How well do first-principles methods describe chalcostibite CuSbS2?

Direct gap: calculated: LDA 0.71 eV; TM 0.82 eV; HSE06, on the r²SCAN+rVV10 structure 1.68 eV; mBJ, on the r²SCAN+rVV10 structure 1.13 eV; GW (G0W0@PBE) 1.28 eV; DD-RSH-CAM with spin-orbit coupling, on the r²SCAN+rVV10 structure 1.79 eV; DD-RSH-CAM 1.71 eV; PBEsol 0.91 eV; vdW-DF3-opt2 0.89 eV; OFR2 0.94 eV; GW (G0W0@r²SCAN) 1.16 eV; PBE 0.84 eV; PBE0, on the r²SCAN+rVV10 structure 2.33 eV; M06-SX 2.14 eV | experiment: 1.6 eV (smallest direct gap, 300 K, optical absorption); 1.41 eV (smallest direct gap, orthorhombic chalcostibite, powder, UV-VIS-NIR diffuse reflectance); 1.45 eV (smallest direct gap, powder, diffuse reflectance)
Lattice thermal conductivity at 300 K: calculated: r²SCAN+rVV10 3.5 W/(m K); PBEsol 3.193 W/(m K); PET-OMat-S (machine-learned potential) 2.466 W/(m K); Boltzmann equation in r²SCAN+rVV10 3.41 W/(m K); PET-MAD-S 1.6 (machine-learned potential) 2.714 W/(m K); r2SCAN 3.156 W/(m K); PET-OMat-S+D3(BJ) (machine-learned potential) 3.326 W/(m K); PET-OMAD-S (machine-learned potential) 2.845 W/(m K) | experiment: 1.5 W/(m K) (thermal conductivity, 300 K)
Bulk modulus: calculated: r²SCAN+D4 54 GPa; r2SCAN 48 GPa; r²SCAN+rVV10 55.5 GPa | experiment: 49 GPa (single crystal, synchrotron single-crystal XRD in neon)
Longitudinal speed of sound: calculated: r²SCAN+rVV10 4.38 km/s | experiment: 3.13 km/s (single crystal, ultrasound)
Formation energy: calculated: r²SCAN+D3(BJ)-ATM -0.38 eV/atom; LDA -0.371 eV/atom; HSE06 -0.314 eV/atom; MACE-MPA-0+D3(BJ) (machine-learned potential) -0.339 eV/atom; HSE06, corrected for spin-orbit coupling -0.309 eV/atom; PW91 -0.262 eV/atom; r²SCAN+rVV10 -0.327 eV/atom; HSE06+D3 -0.326 eV/atom; PBEsol -0.295 eV/atom; revPBE -0.199 eV/atom; vdW-DF2 -0.326 eV/atom; OFR2 -0.282 eV/atom; r2SCAN -0.321 eV/atom; PBE -0.253 eV/atom | experiment: -127 kJ/mol, or -0.329 eV per atom (formation enthalpy, at 298 K, by electromotive force measurements); -126.9 kJ/mol, or -0.3288 eV/atom (formation enthalpy, powder, 298 K, EMF with a Cu+ solid electrolyte)
Density: calculated: r²SCAN+D3(BJ) 5.072 g/cm³; HSE06 4.921 g/cm³; HSEsol 4.9 g/cm³; r²SCANh 4.94 g/cm³; rev-vdW-DF2 4.96 g/cm³; r²SCAN+D4 5.04 g/cm³; r²SCAN+rVV10 5.04 g/cm³; PBE 4.862 g/cm³; HSE06+D3 5.071 g/cm³; r2SCAN 4.93 g/cm³ | experiment: 4.98 g/cm³ (orthorhombic); 4.95 g/cm³ (chalcostibite); 5.01 g/cm³ (chalcostibite, calculated from X-ray cell)